DFT (PBE) predicts that Li$_3$AgCl$_3$Br in I4mm, #107 (-2% [110] uniaxial strain) has a length of lattice vector a of 5.116 Å, a unit cell dimension c of 12.44 Å, a crystallographic density D$_x$ of 3.213 g/cm3, a mean NN distance of 2.508 Å, a smallest first-neighbour distance of chlorine of 2.400 Å and an average strain perpendicular to the loading direction of 0.795 %.

GW (G₀W₀@LDA) predicts that wurtzite aluminium nitride in P6$_3$mc, #186 (-2% [0001] uniaxial strain) has a computed band gap of 5.67 eV. Experimentally, unstrained AlN (2H, P63mc) has a band gap of 6.2 eV (300 K).

DFT (PBEsol) predicts that indium metal in P6$_3$/mmc, #194 (remark: doubtful) has a DOS within ~0.2 eV of E$_F$ of 0.448 states/eV per atom and a mean magnitude of the group velocity on the Fermi surface of 12.03 10⁵ m/s.

DFT (PBEsol) gives In5AsSb4 in R3m a heat of formation of -0.09 eV/atom.

DFT-LDA predicts that ordered BaZr$_{0.5}$Ti$_{0.5}$O$_3$ in Fm$\bar{3}$m, #225 has an electron band mass of 0.57 m_0.

DFT (PBE) gives NiCO3 in R-3c (spins alternating (0001) planes) a net spin moment of 0.00 μ_B/atom.

SCAN gives YAg in Pm-3m a mean atomic volume of 23.5 A^3/atom. When YAg (Pm-3m) is measured, the volume is 23.70 Å³/atom (diffraction).

r2SCAN meta-GGA gives GeSi$_5$ in Cm, #8 (-1.2% (001) biaxial strain) a mean atomic volume of 21.6 A^3/atom.

HSE06@PBE predicts that BCT-zinc monoxide (-2.25% [100] uniaxial strain) has a computed direct gap E$_g$,dir of 2.615 eV. Experimentally, unstrained ZnO (P63mc) has a band gap of 3.2 eV (bulk).

DFT (PBEsol) predicts that an ultrathin sheet of ordered In$_{0.5}$Ga$_{0.5}$S$_{0.5}$Se$_{0.5}$ has a VBM depth below vacuum of 6.07 eV.

WC predicts that YSc$_3$In$_2$N$_6$ in Cm, #8 (remark: doubtful) has an electron band mass of 0.35 m_0.

SevenNet-0 (machine-learned potential) predicts that Ba$_4$TiSnO$_8$ in C2/m, #12 has a Voigt–Reuss–Hill shear modulus of 49.34 GPa, a Hill Young's modulus E$_H$ of 126.0 GPa, an isotropic Poisson ratio (VRH) of 0.276, a polycrystalline longitudinal sound velocity of 5.121 km/s, an isotropic aggregate V$_S$ of 2.846 km/s and a Debye temperature from elastic wave velocities of 371.2 K.

DFT (PBEsol) gives TaVO$_5$ in I4mm, #107 (under 2 GPa pressure) a volumetric strain of -1.393 %.

SevenNet-0 (machine-learned potential) gives YAlS$_3$ in Imma, #74 a lowest zone-centre optic mode frequency (negative when imaginary) of -93.93 cm^-1.

DFT (PBE) predicts that a sheet of SnPtS4 has an electron band mass of 0.54 m_0.

DFT (PBE) gives TaSiC$_2$ in P3m1, #156 (using the TiSiC$_2$ cell parameters) a DOS within ~0.2 eV of E$_F$ of 0.463 states/eV per atom and a mean magnitude of the group velocity on the Fermi surface of 3.627 10⁵ m/s.

r2SCAN meta-GGA gives InGaO$_3$ in R$\bar{3}$, #148 (+0.5% (0001) biaxial strain) a mean atomic volume of 11.3 A^3/atom. Experimentally, unstrained InGaO3 (P63/mmc) has a volume of 11.42 Å³/atom (diffraction).

PW91 gives Cs2TiCl6 in Fm-3m (remark: doubtful) a harmonic average of the effective mass of holes over crystal directions of 2.558 m_0.

TPSS gives cubic monostrontium ruthenate a mean atomic volume of 12.5 A^3/atom. Experimentally, SrRuO3 (Pnma) has a volume of 12.08 Å³/atom (diffraction).

revPBE+D3(BJ) gives hexagonal close-packed lanthanum metal (-1.6% (0001) biaxial strain) (remark: without LO-TO splitting) an ω$_{max}$(Γ) of 88 cm^-1.

DFT (PBE) predicts that TaNb$_2$C$_3$ in Immm, #71 ((001) plane strained biaxially by +1.5%, remaining dimensions unchanged) has a mean NN distance of 2.255 Å, a smallest first-neighbour distance of tantalum of 2.244 Å and a maximum distance from Ta to its first-shell neighbors of 2.271 Å.

LAK gives Fe$_3$AlSi in Pm$\bar{3}$m, #221 (remark: doubtful) a mean atomic volume of 15.5 A^3/atom.

EAM (force field) gives PtAu in Pm$\bar{3}$m, #221 a mean atomic volume of 16.3 A^3/atom.

DFT (PBE) gives ordered ZrSn$_{0.5}$Si$_{0.5}$O$_4$ in I$\bar{4}$m2, #119 a length of lattice vector a of 6.803 Å, a unit cell dimension c of 6.438 Å, a crystallographic density D$_x$ of 5.096 g/cm3, a mean NN distance of 1.857 Å, a smallest first-neighbour distance of tin of 1.934 Å and a maximum distance from Sn to its first-shell neighbors of 1.934 Å.